Nb9PdAs7 (P-6): theory against experiment

Volume: calculated: r²SCAN 16.95 Å³/atom | lab: 16.84 Å³/atom (295 K, diffraction)